As4GeS8 in F-43m, at 3 GPa / PBE0 / lowest photon energy hν with α ≥ 10 μm⁻¹: 2.971 eV / 589 nm reflectivity: 30.49 % / 589 nm refractive index: 3.466 / extinction coefficient κ (λ = 589 nm): 0.000 / 193 nm refractive index: 1.897 / extinction coefficient κ (λ = 193 nm): 2.347
bcc Sn in Im-3m, No. 229 / GFN1-xTB (tight binding) / cell volume per atom: 19.7 Å^3/atom [observed: Sn (I41/amd): volume = 27.06 Å³/atom (298 K, diffraction)]
GaAlSe3 in Cmc21, No. 36 / rev-vdW-DF2 / m_e*: 0.13 m₀
h-Fe3O4 in Cmcm, No. 63, at 15 GPa / vdW-DF (remark: not the ground state) / total magnetic moment per atom: 1.55 Bohr magnetons per atom [observed: Fe3O4 (spinel, Fd-3m) at ambient pressure: saturation moment per atom = 0.6 μB (from saturation magnetisation)]
SbNO in I212121, No. 24 / r²SCAN (remark: doubtful: two programs disagree under PBEsol) / reciprocal of the direction-averaged inverse hole effective mass: 3.090 m₀
HfTe in P4/nmm, No. 129, +1.2% (001) biaxial strain / LDA (VWN) / calculated band gap E_g: 0.00 eV
BaAl2TiO6 in R-3, No. 148 / SevenNet-l3i5+D3(BJ) (machine-learned potential) / lowest optical phonon frequency at Γ (imaginary shown as negative): 70.80 cm-1
Zr2Ti4GeAs2 in Amm2, at 4.5 GPa / BEEF-vdW / N(E) within ~0.2 eV of E_F: 0.516 states/eV per atom
In3Ga3P5As in P3m1, +2% uniaxial strain along [1-100] / HSE06@PBE / calculated band gap E_g: 1.19 eV
Cl in Pbca, at 6 GPa / r2SCAN+rVV10 / cell volume per atom: 20.6 Å^3/atom [observed: Cl (Cmce) at ambient pressure: volume = 29.12 Å³/atom (160 K, diffraction)]
ZnSn2Se3 in I4/mmm, No. 139 / HSE / calculated band gap E_g: 0.00 eV
orthorhombic YAlO3, +1% (100) biaxial strain / r²SCAN / m_e*: 1.79 m₀
Gd2Pd6In in P-3m1, No. 164, +1.5% uniaxial strain parallel to [0001] / r²SCAN (remark: doubtful) / N(E) within ~0.2 eV of E_F: 0.355 states/eV per atom
Sc6IrCo5 in Cmmm, No. 65, +1.5% uniaxial strain parallel to [001] / GGA-PBEsol / longest Sc–neighbour distance in the first coordination sphere: 3.202 Å / mean ε_trans: -0.507 %
MoSbF6 in P3, No. 143 / PET-OMat-S (machine-learned potential) (remark: not the ground state) / cell volume per atom: 18.5 Å^3/atom
Ba3TaS6 in C2/m, No. 12 / r²SCAN / mean first-shell distance ⟨R⟩ for the S site: 2.443 Å
VNi5 in Cmmm, No. 65, -3% uniaxial strain parallel to [001] / MEAM (force field) (remark: doubtful: it relaxed to a cell whose proportions differ from the given one's by over 8%) / strain energy: 12.62 meV per atom / σ (uniaxial, tension positive): -11.65 GPa
ScNiGa in P-62m, No. 189, -3% uniaxial strain parallel to [1-100] / r²SCAN / mean ε_trans: 1.086 %
thiourea (CH4N2S) phase VI in Pnma, No. 62, at 3 GPa / r2SCAN+D3(BJ)-ATM / cell volume per atom: 9.1 Å^3/atom
Sb4AlP5 in I-4m2, No. 119, same cell size and shape as In4AlP5 / GGA-PBEsol / N(E) within ~0.2 eV of E_F: 0.471 states/eV per atom
TiCrP in P-62m, No. 189, +0.8% (0001) biaxial strain / PET-OMat-S (machine-learned potential) / cell volume per atom: 12.9 Å^3/atom [observed: unstrained TiCrP (P-62m): volume = 12.96 Å³/atom (diffraction)]
wurtzite InN in P63mc, No. 186, +1.5% [11-20]/[1-100] shear strain / WC / strain energy: 0.553 meV per atom / shear stress: 0.745 GPa
ScAsRu2O6 in C2/m, No. 12 / r²SCAN / formation energy per atom: -1.17 eV per atom
rutile SnO2, +1.5% [110]/[001] shear strain / LAK / strain energy: 0.867 meV per atom / shear stress: 1.522 GPa